[DFT-PBEsol] anatase titanium(IV) oxide (I41/amd, no. 141) (remark: without LO-TO splitting): highest zone-center phonon = 618 cm⁻¹; vs lab value: highest zone-centre phonon 639 cm⁻¹ (anatase, powder, Raman)
[PET-MAD-S 1.6+D3(BJ) (machine-learned potential)] Sc2AsPSe8 (P1) (remark: without LO-TO splitting): highest zone-center phonon = 430 cm⁻¹
[HSE12s] O3-LiMoO2, at 2 GPa (remark: without LO-TO splitting): highest zone-center phonon = 706 cm⁻¹
[DFT-r2SCAN] Mg2CdZn2Se5 (I-4m2) (remark: without LO-TO splitting): highest zone-center phonon = 339 cm⁻¹
[DFT-PBEsol] K2MnCl4Br2 (I4/mmm), +1.2% biaxial strain in the (001) plane (remark: without LO-TO splitting): highest zone-center phonon = 345 cm⁻¹
[SevenNet-l3i5 (machine-learned potential)] Y2LuInO (P4/mmm, no. 123) (remark: without LO-TO splitting): highest zone-center phonon = 286 cm⁻¹
[DFT-r2SCAN] BePb3S4 (I-42m, no. 121) (remark: without LO-TO splitting): highest zone-center phonon = 408 cm⁻¹
[PET-OMAD-S (machine-learned potential)] Rb2SnHg2Te4 (C2/m, no. 12) (remark: without LO-TO splitting): highest zone-center phonon = 141 cm⁻¹
[DFT (LDA)] SnGe5C2 (Cmm2) (remark: without LO-TO splitting): highest zone-center phonon = 557 cm⁻¹
[DFT-PBEsol] Cs2LiCdF6 (I4/mmm, no. 139) (remark: without LO-TO splitting): highest zone-center phonon = 338 cm⁻¹
[DFT-PBEsol] CdHgS2 (R3m, no. 160), at 3 GPa (remark: without LO-TO splitting): highest zone-center phonon = 311 cm⁻¹
[N12] NbNi2Si2 (I4/mmm) (remark: without LO-TO splitting): highest zone-center phonon = 543 cm⁻¹
[DFT-PBEsol] Mg2Zn3Se4Te (R3m, no. 160), -3.6% uniaxial strain along [1-100] (remark: without LO-TO splitting): highest zone-center phonon = 338 cm⁻¹
[PET-OMat-S (machine-learned potential)] Nb4AsP3 (C2), +1.5% biaxial strain in the (001) plane (remark: without LO-TO splitting): highest zone-center phonon = 368 cm⁻¹
[SevenNet-0 (machine-learned potential)] TiTaC (P21/m, no. 11) (remark: without LO-TO splitting): highest zone-center phonon = 658 cm⁻¹
[DFT-PBEsol] BeCd2Zn5Te8 (R3m, no. 160) (remark: without LO-TO splitting): highest zone-center phonon = 469 cm⁻¹
[DFT-PBEsol] Sc2O (P63mc, no. 186) (remark: without LO-TO splitting): highest zone-center phonon = 430 cm⁻¹
[rVV10] LuSbBr6 (C2, no. 5) (remark: without LO-TO splitting): highest zone-center phonon = 181 cm⁻¹
[SevenNet-l3i5 (machine-learned potential)] BaZn2MgSi2O8 (P-3, no. 147) (remark: without LO-TO splitting): highest zone-center phonon = 918 cm⁻¹
[GAM] Ag4NiAu (P4/mmm, no. 123), on the lattice of Rh4NiAu (remark: without LO-TO splitting): highest zone-center phonon = 283 cm⁻¹
[DFT-HSE06] IrNiPb4 (P4/mmm) (remark: without LO-TO splitting): highest zone-center phonon = 127 cm⁻¹
[HSE06+D3(BJ)] VTaCSe2 (P3m1, no. 156) (remark: without LO-TO splitting): highest zone-center phonon = 632 cm⁻¹
[DFT-r2SCAN] Pd2InGa (P4/mmm) (remark: without LO-TO splitting): highest zone-center phonon = 175 cm⁻¹
[Tersoff (force field)] wurtzite zinc monoxide, -2% biaxial strain in the (10-10) plane (remark: without LO-TO splitting): highest zone-center phonon = 715 cm⁻¹; vs lab value: ZnO (P63mc): highest zone-centre phonon 552 cm⁻¹ (the silent B1 mode, at 10 K, by inelastic neutron scattering, on a single crystal)
[MACE-MPA-0 (machine-learned potential)] Na2AgAsTe4 (I-4, no. 82) (remark: without LO-TO splitting): highest zone-center phonon = 195 cm⁻¹
[DFT-PBEsol] Hf2MoPt (Fm-3m) (remark: without LO-TO splitting): highest zone-center phonon = 197 cm⁻¹
[DFT-r2SCAN] Zn5S2SeTe2 (Cm, no. 8), -1% biaxial strain in the (001) plane (remark: without LO-TO splitting): highest zone-center phonon = 309 cm⁻¹
[SevenNet-0 (machine-learned potential)] TaNbV3 (Cm, no. 8) (remark: without LO-TO splitting): highest zone-center phonon = 225 cm⁻¹
[DFT-PBEsol] Na2NiZnO4 (P2/m), -2.4% uniaxial strain along [100] (remark: without LO-TO splitting): highest zone-center phonon = 533 cm⁻¹
[PET-OMat-S (machine-learned potential)] 1T-palladium diselenide, +2.25% shear strain between [0001] and [1-100] (remark: without LO-TO splitting): highest zone-center phonon = 236 cm⁻¹; vs lab value: unstrained PdSe2 (orthorhombic puckered pentagonal layered, Pbca): highest zone-centre phonon 271.5 cm⁻¹ (300 K, Raman)
[DFT-PBEsol] KRb3Pd2H4 (Amm2, no. 38), -1.6% uniaxial strain along [010] (remark: without LO-TO splitting): highest zone-center phonon = 1698 cm⁻¹
[DFT-r2SCAN] TaNi5 (C2/m, no. 12) (remark: without LO-TO splitting): highest zone-center phonon = 267 cm⁻¹